Computed values

Ag5InF8 [I-4] | SevenNet-0 (machine-learned potential) | G_Hill 7.27 GPa | aggregate Young's modulus Y (VRH) 20.97 GPa | c11 71.10 GPa | c12 50.66 GPa | c13 55.63 GPa | c33 88.55 GPa
rhombohedral Al₅P₄Sb [R3m], biaxially strained by -0.5% in the (0001) plane | DFT-r2SCAN | E(ε) − E(0) 0.655 meV atom⁻¹ | avg. in-plane stress (+ = tension) -0.902 GPa
monoclinic Tl₄SSe [C2/m] | DFT (LDA) | mean density of states in a window of roughly ±0.2 eV centred on E_F 0.062 states/eV per atom
orthorhombic La₂O₃ [Pnma] | DFT-PBEsol | static k value 36.1 [observed: La2O3 (hexagonal, P-3m1): static permittivity 30]
rhombohedral Sr₂RbO₆At [R3̄] | HISS+SOC | minimum optical phonon frequency ω_min at the Γ point (imaginary modes negative) 83.77 cm⁻¹
tetragonal Al₂Ag₂La [I4/mmm] | HSEsol | mean density of states in a window of roughly ±0.2 eV centred on E_F 0.448 states/eV per atom
LuTaSe4 [P2/c], -3% uniaxial strain along [010] | DD-RSH-CAM | calculated electronic band gap 1.15 eV
tetragonal ZnCuSr [P4/nmm] | DFT-r2SCAN | formation energy per atom -0.11 eV/atom
In5AlSb6 [P-4m2] | DFT-r2SCAN | volume per atom 34.2 Å3/atom
rhombohedral Ba₃P₂Se₈ [R3̄m] | DFT-PBEsol | B_0 38 GPa
cubic ZnAgPdHf [F4̄3m] | PET-OMAD-S (machine-learned potential) | B_0 139 GPa
rhombohedral In₅N₃P₂ [R3̄m] | DFT-r2SCAN | minimum optical phonon frequency ω_min at the Γ point (imaginary modes negative) 62.10 cm⁻¹
tetragonal Co₈B₃C [P422] | vdW-DF2 | net spin moment 0.77 μB/atom
cubic Al₂CoFe [Fm3̄m] | HSE12 | calculated electronic band gap 0.00 eV
hexagonal MgZrSi [P6̄m2], same cell size and shape as ZrZnSi | DFT-PBEsol | bulk resistivity × MFP, basal plane 42.96 10⁻¹⁶ Ω m² | c-axis resistivity scaling figure of merit (ρ_0λ) 41.70 10⁻¹⁶ Ω m²
alpha-oxygen (O), at 1.5 GPa | BLYP+D3 | volume per atom 14.6 Å3/atom
2H-WSe2 [P63/mmc], +3.6% shear strain between [11-20] and [0001] | HSE12 | calculated smallest direct gap 2.088 eV [observed: unstrained WSe2 (P63/mmc): smallest direct gap 1.62 eV (300 K, piezoreflectance)]
monoclinic Nb₃TaAs₂P₂ [Cm], biaxially strained by -3.6% in the (001) plane | HSE03+SOC | E(ε) − E(0) 44.41 meV atom⁻¹ | avg. in-plane stress (+ = tension) -12.68 GPa
hexagonal WS₂ [P6₃mc] | rVV10 | calculated electronic band gap 0.00 eV [observed: WS2 (P63/mmc): band gap 1.35 eV (indirect, bulk)]
monoclinic VCsS₂ [C2/c] | DFT-PBEsol | mean density of states in a window of roughly ±0.2 eV centred on E_F 0.555 states/eV per atom | degree of spin polarisation around E_F -53.27 % | G_Hill 9.48 GPa | aggregate Young's modulus Y (VRH) 24.64 GPa | maximum local spin moment 0.374 Bohr magnetons | isotropic Poisson ratio (VRH) 0.299
trigonal La₂O₂Se [P3̄m1], at 2 GPa | DFT-PBEsol | minimum optical phonon frequency ω_min at the Γ point (imaginary modes negative) 107.4 cm⁻¹ | average κ_L at 300 K 12.96 W/mK | basal-plane (⊥ c) lattice thermal conductivity at T = 300 K 13.63 W/mK | c-axis component of the lattice thermal conductivity tensor at 300 K 11.62 W/mK | isotropic average of the lattice thermal conductivity tensor at 300 K in the absence of isotopic disorder 13.26 W/mK
cubic Zn₄OTe₃ [P4̄3m], biaxially strained by +1.5% in the (001) plane | DFT-HSE06 | volume per atom 24.0 Å3/atom
tetragonal W₂B [I4/mcm] | DFT-HSE06 | mean density of states in a window of roughly ±0.4 eV centred on E_F 0.420 states/eV per atom
hexagonal GaZnCa [P6₃/mmc], at 0.5 GPa | DFT-r2SCAN | calculated electronic band gap 0.00 eV
tetragonal Pt₃PdHf₂ [P4mm], same cell size and shape as Hf₂PdAu₃ | DFT-HSE06 | mean density of states in a window of roughly ±0.2 eV centred on E_F 0.463 states/eV per atom
WNi2 [Cmcm] | r²SCAN+rVV10 | calculated electronic band gap 0.00 eV
monoclinic Cd₃PbSe₂Te₂ [Cm] | DFT-HSE06 | volume per atom 26.9 Å3/atom
trigonal Al₃InN₂P₂ [P3m1] | DFT-HSE06 | electron band mass 0.19 m_e
trigonal AlAg₂Lu₃ [P3̄m1], same cell size and shape as Y₃Ag₂Al | DFT-HSE06 | calculated electronic band gap 0.00 eV
Heusler Co₂MnGe, biaxially strained by -3% in the (001) plane | DFT-r2SCAN (remark: without LO-TO splitting) | highest optical phonon frequency at Γ 296 cm⁻¹
trigonal Al₂GaP₃ [P3m1], -0.8% axial strain in the [0001] direction | AM05 | calculated electronic band gap 1.47 eV
rhombohedral Sn₂ZrS₆ [R3̄], same cell size and shape as ZrSn₂Se₆ | r²SCAN+D3(BJ) | calculated smallest direct gap 1.017 eV